Calculated properties

Task: estimate the r²SCAN result for NiWO₄ [Cmmm].
Answer: net magnetic moment 0.0 μB per atom

Q: What does r²SCAN give for oxygen in an interstitial position (Oᵢ) in kotulskite (PdTe)?
A: The binding energy of one added O atom is 0.03 eV, the volume that one added O atom takes up is 14.8 Å³ and the change of the cell's net moment with one O atom added is 0.00 μB.

Task: estimate the HSE result for Al₂CTe [I4̄2d].
Answer: theoretical least direct gap 1.38 eV

Task: estimate the r2SCAN+rVV10 result for TlNb₁₂Te₁₆ [P3̄].
Answer: volume 25 Å³ per atom

Q: What does r²SCAN give for Li₃₂Ta₃₁SiO₆₄ [Cm] (remark: the magnetic order is undecided)?
A: The largest atomic moment is 0.12 μB and the magnetisation is 0.01 T.

Q: What does r2SCAN, without spin-orbit coupling, at 300 K give for B4C [Cm]?
A: The density-of-states mass of the electrons is 1.85 mₑ and the density-of-states mass of the holes is 0.64 mₑ.

Q: What does r2SCAN+rVV10 give for Ag₂CdSiS₄ [I4̄2m]?
A: The formation energy is -0.6 eV per atom.

Task: estimate the r²SCAN result for OsAsSe [P21/c].
Answer: bulk modulus 166 GPa

Q: What does HSE give for Ag16GaAl7B8O32 [I-4]?
A: The volume is 11 Å³ per atom.

Task: estimate the r²SCAN result for CuMg2BS4 [I-4].
Answer: volume 18 Å³ per atom

Q: What does r²SCAN give for La₂Sn₃ [P1̄]?
A: The volume is 30 Å³ per atom.

Task: estimate the the study of doping limits (r2SCAN, against HSE06's band edges) result for dolomite-type CaSn(BO₃)₂.
Answer: n-type doping limit below the conduction-band bottom 0.85 eV and p-type doping limit above the valence-band top 1.27 eV

Task: estimate the r²SCAN result for MgIr₇ [Fm3̄m].
Answer: density 19.95 g/cm³, energy above competing phases -15 meV/atom, cohesive energy 6.60 eV/atom and states at Fermi level 0.73 per eV per atom

Task: estimate the r2SCAN+rVV10 result for HgPt₂S₃ [R3̄m].
Answer: density 8.30 g/cm³, energy above competing phases 60 meV/atom and cohesive energy 4.09 eV/atom

Q: What does r²SCAN give for the (101) surface of La4SiO2 [I4/mmm]?
A: The surface energy is 0.8 J/m².

Task: estimate the HSE result for CdSc₂Se₄ [Fd3̄m].
Answer: complexity factor of the holes in HSE06 1.9, hole mass in HSE06, in the lightest direction 0.64 mₑ, hole mass in HSE06, in the heaviest direction 0.64 mₑ, least vertical distance from the holes' band to the next, near its edge, in HSE06 0.00 eV, assured complexity factor of the holes in HSE06 1.9 and assured density-of-states mass of the holes in HSE06 0.97 mₑ

Q: What does r2SCAN+rVV10 give for Y₄N₃ [R3̄m]?
A: The bulk modulus is 117 GPa.

Task: estimate the r²SCAN result for AgZn₂Al₂ [R3̄m].
Answer: volume 16 Å³ per atom

Task: estimate the r²SCAN result for ilmenite-type CoTiO₃.
Answer: largest atomic moment 2.52 μB, magnetisation 0.00 T and lead of parallel spins over the best other order -5 meV per magnetic atom
In experiments on it, the ordered moment is 3.08 μB (ilmenite, for Co, 1.5 K, neutron powder diffraction).

Task: estimate the r²SCAN result for PaSbO₅ [C2/c].
Answer: net magnetic moment 0.0 μB per atom

Q: What does r2SCAN+rVV10 give for cubic perovskite BaTiO₃?
A: The net magnetic moment is 0.0 μB per atom.

Task: estimate the r²SCAN result for Li₂NbO₃ [Immm].
Answer: elongation of the equilibrium shape 1.22, flatness of the equilibrium shape 1.094, share of the equilibrium shape on its main form of face 40 %, mean surface energy of the equilibrium shape 0.96 J/m², formation energy of a 5 nm particle -2.463 eV per atom and sphericity of the equilibrium shape 0.87

Q: What does r2SCAN+rVV10 give for NH₄Be₂(BO₃)F₂ [R3]?
A: The volume is 8 Å³ per atom.

Q: What does r²SCAN give for Sc2Mg2Pd [I4/mmm]?
A: The surface energy of the lowest termination of the easiest face is 0.77 J/m² and the work function of the lowest termination of the easiest face is 2.95 eV.

Q: What does r²SCAN give for DyPd₅Ga [P4/mmm]?
A: The shear modulus is 50 GPa and the Young's modulus is 134 GPa.

Q: What does r²SCAN give for phosphorus in an interstitial position (Pᵢ) in Nb₃Ge₂ [P4/mbm]?
A: The binding energy of one added P atom is -0.69 eV, the volume that one added P atom takes up is 14.6 Å³ and the change of the cell's net moment with one P atom added is 0.00 μB.

Task: estimate the GGA-PBEsol result for ScTi₂Pb [Cmcm].
Answer: shear modulus 49 GPa and Young's modulus 124 GPa

Q: What does HSE give for CaZnSe₂ [P4̄m2]?
A: The theoretical band gap is 2.6 eV.

Q: What does the study of adsorption in HSE06 (starting from r2SCAN's structures) give for the (201̄) surface of Zr₂RhGe₂ [C2/m]?
A: The adsorption energy of O by HSE06 is -1.325 eV.

Task: estimate the rev-vdW-DF2 result for rhombohedral As₂Te₃.
Answer: formation energy 0.0 eV per atom
As measured, As2Te3 (C2/m) has a formation enthalpy of -9 kcal/mol (298 K).

Task: estimate the r²SCAN result for a neutral nitrogen-site vacancy (V_N) in TiTcN₂ [Pmmn] (in the nitrogen-rich limit).
Answer: formation energy 0.5 eV

Q: What does RPBE give for the (112̄1) surface of Tb₃Au₂In₃ [P6̄2m]?
A: The adsorption energy of C by RPBE is 2.55 eV.